DFT results

Formula; Space group; Functional; Calculated minimum vertical gap between the valence and conduction bands [eV]; measured
Mg2GeSiN4; I-4; DFT-HSE06; 4.88; -
MgZn3O4; P-43m; DFT-HSE06; 3.06; MgZn3O4 (alloy, P63mc): band gap 3.83 eV (film, optical absorption)